Crystal & Space group & System & Method & Remark & Result & experiment \\
\hline
VCr & #221 & with the lattice vectors of VMo & rSCAN & doubtful & degree of spin polarisation around E$_{F}$ -77.55 %; largest local spin magnetic moment μ$_{spin}$ 2.240 μB & - \\
copper molybdate-III & #2 & - & PBEsol & not the ground state & degree of spin polarisation around E$_{F}$ -15.13 %; largest local spin magnetic moment μ$_{spin}$ 0.540 μB & - \\
TiCoGe & #189 & - & PBEsol & - & degree of spin polarisation around E$_{F}$ 6.11 %; largest local spin magnetic moment μ$_{spin}$ 0.142 μB & - \\
ScCo4Au & F-43m & - & PBEsol & - & degree of spin polarisation around E$_{F}$ -79.87 %; polycrystalline shear modulus in the Voigt-Reuss-Hill approximation 76.83 GPa; Hill Young's modulus E$_{H}$ 202.6 GPa; c$_{11}$ 277.4 GPa; c$_{12}$ 140.4 GPa; c$_{44}$ 82.96 GPa & - \\
CePt$_{5}$ & #191 & - & PBEsol & - & degree of spin polarisation around E$_{F}$ 43.61 %; largest local spin magnetic moment μ$_{spin}$ 0.391 μB & - \\
CaCuF6 & R-3 & - & r²SCAN & - & degree of spin polarisation around E$_{F}$ 100 %; largest local spin magnetic moment μ$_{spin}$ 0.658 μB & - \\
rhombohedral lanthanum ferrite & - & - & r²SCAN & - & degree of spin polarisation around E$_{F}$ -17.61 %; largest local spin magnetic moment μ$_{spin}$ 4.044 μB & LaFeO3 (orthorhombic perovskite, Pnma): ordered moment = 4.6 μB (for Fe) \\
L12 NiPt$_{3}$ & #221 & - & TM & doubtful & degree of spin polarisation around E$_{F}$ -44.65 % & - \\
TaMoS$_{3}$Te & #156 & +2% biaxial strain parallel to (0001) & r2SCAN+D3(BJ) & - & degree of spin polarisation around E$_{F}$ -21.87 %; largest local spin magnetic moment μ$_{spin}$ 0.354 μB; elastic strain energy 9.566 meV/atom; average in-plane stress (tensile positive) 3.809 GPa & - \\
Hf$_{3}$VC$_{2}$N$_{2}$ & #99 & - & r²SCAN & doubtful: two programs disagree under PBEsol & degree of spin polarisation around E$_{F}$ 51.73 %; largest local spin magnetic moment μ$_{spin}$ 1.679 μB & - \\
TiAlCo$_{4}$ & #216 & - & r²SCAN & doubtful & degree of spin polarisation around E$_{F}$ -41.37 % & - \\
Mn$_{2}$CoSn & #216 & biaxially strained by +2% in the (111) plane, cell otherwise fixed & SCAN & doubtful: the run may have ended in a false, metastable or unconverged electronic or spin state & degree of spin polarisation around E$_{F}$ 68.22 %; largest local spin magnetic moment μ$_{spin}$ 3.839 μB & - \\
CoNi$_{7}$ & #225 & - & PBEsol & - & degree of spin polarisation around E$_{F}$ -80.22 %; polycrystalline shear modulus in the Voigt-Reuss-Hill approximation 114.4 GPa; Hill Young's modulus E$_{H}$ 295.4 GPa; c$_{11}$ 331.0 GPa; c$_{12}$ 187.6 GPa; c$_{44}$ 156.6 GPa & - \\
BaIrPdO$_{6}$ & #149 & -0.8% biaxial strain parallel to (0001) & PBEsol & - & degree of spin polarisation around E$_{F}$ 3.78 %; largest local spin magnetic moment μ$_{spin}$ 1.021 μB; elastic strain energy 0.939 meV/atom; average in-plane stress (tensile positive) -1.521 GPa & - \\
HfIrPtNi & #47 & - & HSE06 & - & degree of spin polarisation around E$_{F}$ -47.05 %; largest local spin magnetic moment μ$_{spin}$ 0.888 μB; Hill-averaged Poisson ratio 0.278; longitudinal acoustic velocity (polycrystalline average) 4.662 km s⁻¹; S-wave velocity of the polycrystalline material 2.584 km s⁻¹; Θ$_{D}$ (elastic) 347.7 K & - \\
iron metagermanate & #51 & with the lattice vectors of CuGeO$_{3}$ & rVV10 & - & degree of spin polarisation around E$_{F}$ -90.54 %; largest local spin magnetic moment μ$_{spin}$ 3.451 μB & - \\
TiCr2CN2 & P3m1 & - & BEEF-vdW & - & degree of spin polarisation around E$_{F}$ -25.84 %; largest local spin magnetic moment μ$_{spin}$ 0.298 μB & - \\
Eu$_{4}$AgAs & #65 & - & rVV10 & - & degree of spin polarisation around E$_{F}$ 60.04 %; polycrystalline shear modulus in the Voigt-Reuss-Hill approximation 17.00 GPa; Hill Young's modulus E$_{H}$ 42.42 GPa; largest local spin magnetic moment μ$_{spin}$ 6.996 μB; Hill-averaged Poisson ratio 0.248; longitudinal acoustic velocity (polycrystalline average) 2.687 km s⁻¹ & - \\
Pd$_{4}$CuIn & #156 & with the lattice vectors of Ag$_{4}$CuIn & MS1 & - & degree of spin polarisation around E$_{F}$ -35.74 %; largest local spin magnetic moment μ$_{spin}$ 0.381 μB & - \\
LaTi$_{2}$SnC & #123 & - & r²SCAN & - & degree of spin polarisation around E$_{F}$ 47.23 %; largest local spin magnetic moment μ$_{spin}$ 0.913 μB & - \\
Br6Cu2W & R-3 & - & rVV10 & - & degree of spin polarisation around E$_{F}$ 100 %; polycrystalline shear modulus in the Voigt-Reuss-Hill approximation 8.98 GPa; Hill Young's modulus E$_{H}$ 23.91 GPa; c$_{11}$ 47.55 GPa; c$_{12}$ 24.81 GPa; c$_{13}$ 10.40 GPa & - \\
Au$_{2}$CrO$_{2}$ & #164 & +0.5% biaxial strain parallel to (0001) & HSE06 & - & degree of spin polarisation around E$_{F}$ 75.65 %; largest local spin magnetic moment μ$_{spin}$ 2.591 μB; elastic strain energy 0.519 meV/atom; average in-plane stress (tensile positive) 1.349 GPa & - \\
CuAlGaO4 & Imma & - & r²SCAN & - & degree of spin polarisation around E$_{F}$ -95.85 %; largest local spin magnetic moment μ$_{spin}$ 0.704 μB & - \\
NbRu$_{2}$Fe & #139 & - & LDA & - & degree of spin polarisation around E$_{F}$ -25.68 %; largest local spin magnetic moment μ$_{spin}$ 3.001 μB & - \\
MoNi$_{4}$ & #166 & - & WC & - & degree of spin polarisation around E$_{F}$ -55.06 %; largest local spin magnetic moment μ$_{spin}$ 0.560 μB & - \\
Ag$_{3}$PdNi & #10 & 8 GPa & r²SCAN & doubtful & degree of spin polarisation around E$_{F}$ -37.63 %; largest local spin magnetic moment μ$_{spin}$ 0.613 μB & - \\
ZrNb2ReS8 & P3m1, no. 156 & -1.6% isotropic strain within the (0001) plane & vdW-DF & doubtful: a missing or small moment may come from starting with too little spin, or none & degree of spin polarisation around E$_{F}$ 1.38 %; largest local spin magnetic moment μ$_{spin}$ 0.151 μB & - \\
Pb$_{2}$Fe$_{2}$OS$_{2}$F$_{2}$ & #139 & 4 GPa & r²SCAN & doubtful: two programs disagree under PBEsol & degree of spin polarisation around E$_{F}$ -99.00 % & - \\
FeNbF$_{6}$ & #225 & +0.5% biaxial strain parallel to (001) & r²SCAN & - & degree of spin polarisation around E$_{F}$ -100 % & - \\
ordered Co$_{2}$Si$_{0.5}$Ge$_{0.5}$ & #123 & - & r²SCAN & doubtful & degree of spin polarisation around E$_{F}$ -68.04 %; largest local spin magnetic moment μ$_{spin}$ 0.772 μB; Co$_{2}$Si–Co$_{2}$Ge mixing energy (Fm$\bar{3}$m endmembers as reference) -7.244 meV/atom & - \\
TiPdTe$_{4}$ & #164 & with the lattice vectors of PtPdTe$_{4}$ & PBEsol & - & degree of spin polarisation around E$_{F}$ 44.48 %; largest local spin magnetic moment μ$_{spin}$ 0.396 μB; (ρλ)_avg over directions 26.38 10⁻¹⁶ Ω m²; ρλ perpendicular to the c-axis 20.41 10⁻¹⁶ Ω m²; product of resistivity and electron mean free path along the c direction 63.62 10⁻¹⁶ Ω m² & - \\
Mo3Ni & Pm-3n & on the lattice of Ta3Ni & HISS & - & degree of spin polarisation around E$_{F}$ 6.87 %; largest local spin magnetic moment μ$_{spin}$ 0.974 μB & - \\